Formula & Symmetry & Case & Functional & Remark & Result & experiment \\
\hline
Bi2Sr4O & I4/mmm & - & PBE+D3(BJ) & - & calculated smallest direct gap 0.937 eV & - \\
Bi5SbSe6 & P3m1 & +2.25% shear strain between [1-100] and [0001] & PBE+D3(BJ) & - & mean distance to the nearest neighbour 2.912 Å; shortest distance from Se to its first shell of neighbours 2.813 Å; longest distance from Se to its first shell of neighbours 3.094 Å & - \\
GeSb2Se2Te2 & - & nanosheet, +1.5% uniaxial strain along a shortest lattice vector & rVV10 & - & energy relative to the unstrained cell 1.096 meV/atom; uniaxial stress, positive in tension 1.086 N/m & - \\
thenardite (Na2SO4) & Fddd & +4.5% biaxial strain in the (001) plane, other dimensions held & DFT (PBEsol) & - & energy relative to the unstrained cell 12.06 meV/atom; mean in-plane stress, positive in tension 3.116 GPa & - \\
B20 NiSi & P2_13 & - & PET-MAD-S 1.6 (machine-learned potential) & - & shear modulus (Hill average) 17.51 GPa; Young's modulus (Hill average) 50.73 GPa; elastic constant C11 176.8 GPa; elastic constant C12 157.2 GPa; elastic constant C44 25.79 GPa; Poisson's ratio (Hill average) 0.448 & NiSi (Pnma): Young's modulus = 132 GPa (average in polycrystalline thin film) \\
BeS2 & Cccm & +4.5% biaxial strain in the (001) plane & PBE+D3 & - & hole mass (harmonic mean over directions) 0.311 m_e & - \\
GeBiSbSe4 & R3m & - & DFT (LDA) & without LO-TO splitting & highest zone-center phonon frequency 209 cm-1 & - \\
Ni4Hf3Ge4 & Immm & - & DFT (PBE) & - & largest spin moment on one atom 0.000 μB & - \\
Ag2Cl & P-3m1 & - & PET-OMat-S (machine-learned potential) & - & volume 20.0 Å³/atom & - \\
VCoLa2O6 & P2_1/c & - & DFT (r2SCAN) & - & calculated gap between filled and empty bands at the mesh's k-points, which can be wider than the band gap (0 if under 0.1 eV) 0.57 eV & - \\
ZrCa3CAs2 & P-6m2 & - & DFT (PBE) & doubtful & density of states within about 0.2 eV of the Fermi level 0.407 states/eV per atom & - \\
PtBaF6 & R-3 & - & SCAN & - & formation energy -2.64 eV/atom & - \\
cubic BaTiO3 & Pm-3m & +1.8% shear strain between [110] and [001] & DFT (PBE) & - & hole mass (harmonic mean over directions) 1.206 m_e; energy relative to the unstrained cell 1.553 meV/atom; shear stress 2.123 GPa & - \\
Mo4SSe7 & Cm & - & PBE0@PBE & - & calculated band gap 1.82 eV & - \\
Zr2Pb4Sb2O13 & Imm2 & at 6 GPa & GLLB-SC & doubtful & hole mass (harmonic mean over directions) 1.136 m_e & - \\
CrP & Fm-3m & - & MACE-MPA-0 (machine-learned potential) & - & energy relative to the Pnma structure 376.9 meV/atom & - \\
CrIn2F4 & I4/mmm & - & DFT (r2SCAN) & - & volume 17.5 Å³/atom & - \\
Zn5HgS6 & Pm & on the lattice of HgZn5Se6 & DFT (PBEsol) & - & hole mass (harmonic mean over directions) 0.304 m_e & - \\
HfZr2SiO8 & Cmmm & - & optB88-vdW & - & hole mass (harmonic mean over directions) 2.207 m_e & - \\
CuAu-I Al0.5In0.5As & - & +1.6% uniaxial strain along [110] & PBEsol+D3 & - & volume 25.0 Å³/atom & - \\
GaIn2AsSb2 & Imm2 & - & DFT (r2SCAN) & - & formation energy -0.26 eV/atom & - \\
ordered MgGe0.5Sn0.25Si0.25N2 & P1 & +2.25% shear strain between [001] and [100] & r²SCAN+rVV10 & - & calculated band gap 2.87 eV & - \\
Hf2Au & I4/mmm & +1.5% biaxial strain in the (001) plane & PET-MAD-S 1.6 (machine-learned potential) & - & volume 20.4 Å³/atom & unstrained Hf2Au (I4/mmm): volume = 20.19 Å³/atom (diffraction) \\
cubic perovskite AlLaO3 & - & +1.12% shear strain between [001] and [110] & DFT (PBE) & - & lowest optical phonon at the zone centre (negative if imaginary) 128.3 cm⁻¹ & - \\
ordered PbZr0.5Ti0.5O3 & Pmm2 & started as Pmm2 & r²SCAN0 & - & calculated band gap 4.45 eV & - \\
Cr2ZnO4 & Fd-3m & +2.4% biaxial strain in the (001) plane, other dimensions held & LDA+U & not the ground state; doubtful: it includes the strain energy of another functional's geometry & energy relative to the unstrained cell 20.18 meV/atom & - \\
ordered ReS0.75SeTe0.25 & Cm & - & r²SCAN+D3(BJ) & - & volume 19.9 Å³/atom & - \\
bcc Co & - & - & rev-vdW-DF2 & - & volume 10.7 Å³/atom & Co (Fm-3m): volume = 11.17 Å³/atom (diffraction) \\
TaNbC & P3m1 & - & DFT (PBE) & - & elastic constant C13 130.2 GPa; elastic constant C33 459.5 GPa; elastic constant C44 105.6 GPa; resistivity times mean free path, ρλ (in the basal plane) 26.83 10⁻¹⁶ Ω m²; Poisson's ratio (Hill average) 0.279; longitudinal speed of sound in a polycrystal 6.010 km/s & - \\
SiO2 & P6_222 & -1% uniaxial strain along [11-20] & non-SCC DFTB (tight binding) & - & volume 13.0 Å³/atom & unstrained SiO2 (P6222): volume = 13.23 Å³/atom (diffraction) \\
ordered Sn0.5Ge0.5 & Imm2 & +2.4% biaxial strain in the (100) plane & PET-MAD-S 1.6 (machine-learned potential) & - & energy relative to the unstrained cell 9.245 meV/atom; mean in-plane stress, positive in tension 2.123 GPa & - \\
MnSeO4F & Pnma & - & PBE+U & - & net magnetic moment 0.00 μB/atom & - \\